Computed values

At the r2SCAN+rVV10 level, antifluorite (NH4)2ReBr6 shows a dE_g/dP of -96.7 meV/GPa, a computed dE_g/d ln V of 2.01 eV, a computed V(∂Eg^dir/∂V) of 1.63 eV, a relative change in magnetic moment per unit volumetric strain, (dM/M)/(dV/V) of 0.12 and a K of 20.8 GPa.

At the r2SCAN+rVV10 level, MgInAlTe4 [I-4] shows a dE_g/dP of -75.7 meV/GPa, a computed dE_g/d ln V of 2.27 eV and a K of 29.9 GPa.

At the r2SCAN+U level, ScWO4 [Cmmm] shows a dE_g/dP of -0.4 meV/GPa, a computed dE_g/d ln V of 0.09 eV, a computed V(∂Eg^dir/∂V) of -0.04 eV, a relative change in magnetic moment per unit volumetric strain, (dM/M)/(dV/V) of 0.17 and a K of 214 GPa.

At the r2SCAN+U level, Y3VO6 [Cmc21] shows a dE_g/dP of -6.5 meV/GPa, a computed dE_g/d ln V of 0.84 eV, a computed V(∂Eg^dir/∂V) of 0.46 eV, a relative change in magnetic moment per unit volumetric strain, (dM/M)/(dV/V) of 0.18 and a K of 129 GPa.

At the r2SCAN+rVV10 level, Nb(AsF6)F4 [P-1] shows a dE_g/dP of 41.9 meV/GPa, a computed dE_g/d ln V of -0.59 eV, a computed V(∂Eg^dir/∂V) of -0.54 eV and a K of 14.0 GPa.

According to r2SCAN+rVV10, C14H14MnN10 [P-1] has a dE_g/dP of 7.0 meV/GPa, a computed dE_g/d ln V of -0.11 eV, a computed V(∂Eg^dir/∂V) of -0.21 eV, a relative change in magnetic moment per unit volumetric strain, (dM/M)/(dV/V) of 0.00 and a K of 16.0 GPa.

According to r²SCAN, LiHoO2 [P21/c] (remark: 4f levels left out) has a dE_g/dP of 57.9 meV/GPa, a computed dE_g/d ln V of -6.32 eV, a computed V(∂Eg^dir/∂V) of -6.24 eV and a K of 109 GPa.

According to r²SCAN, Ga3Al2P3S3 [Pmm2] has a dE_g/dP of -13.7 meV/GPa, a computed dE_g/d ln V of 0.81 eV and a K of 59.0 GPa.

At the r²SCAN level, Nd(HCO2)3 [R3m] (remark: 4f levels left out) shows a dE_g/dP of -14.3 meV/GPa, a computed dE_g/d ln V of 1.19 eV, a computed V(∂Eg^dir/∂V) of 1.11 eV and a K of 83.4 GPa.

According to r2SCAN+rVV10, Rb3OI [P63/mmc] has a dE_g/dP of 96.2 meV/GPa, a computed dE_g/d ln V of -1.65 eV, a computed V(∂Eg^dir/∂V) of -1.65 eV and a K of 17.2 GPa.

According to r²SCAN, SrBi2O6 [P63/mcm] has a dE_g/dP of 27.2 meV/GPa, a computed dE_g/d ln V of -2.13 eV, a computed V(∂Eg^dir/∂V) of -2.48 eV and a K of 78.2 GPa.

At the r²SCAN level, Ba2AlRuO6 [Fm-3m] shows a dE_g/dP of -9.0 meV/GPa, a computed dE_g/d ln V of 1.57 eV, a computed V(∂Eg^dir/∂V) of 1.35 eV, a relative change in magnetic moment per unit volumetric strain, (dM/M)/(dV/V) of 0.19 and a K of 175 GPa.

At the r²SCAN level, SrCu(SeO3)2 [C2/c] shows a dE_g/dP of 2.4 meV/GPa, a computed dE_g/d ln V of -0.11 eV, a computed V(∂Eg^dir/∂V) of -0.10 eV, a relative change in magnetic moment per unit volumetric strain, (dM/M)/(dV/V) of -0.04 and a K of 45.3 GPa.

At the r²SCAN level, cubic ZnIn2S4 [Fd-3m] shows a dE_g/dP of 79.4 meV/GPa, a computed dE_g/d ln V of -6.23 eV, a computed V(∂Eg^dir/∂V) of -6.71 eV and a K of 78.5 GPa.

According to r2SCAN+U, K3Ni2F7 [I4/mmm] has a dE_g/dP of 19.3 meV/GPa, a computed dE_g/d ln V of -1.24 eV, a computed V(∂Eg^dir/∂V) of -1.27 eV, a relative change in magnetic moment per unit volumetric strain, (dM/M)/(dV/V) of 0.04 and a K of 64.1 GPa.

According to r2SCAN+U, scheelite-type YCrO4 has a dE_g/dP of -2.2 meV/GPa, a computed dE_g/d ln V of 0.34 eV, a computed V(∂Eg^dir/∂V) of 0.28 eV, a relative change in magnetic moment per unit volumetric strain, (dM/M)/(dV/V) of 0.30 and a K of 155 GPa. Experiment gives it a bulk modulus of 151 GPa (powder, XRD in diamond-anvil cell).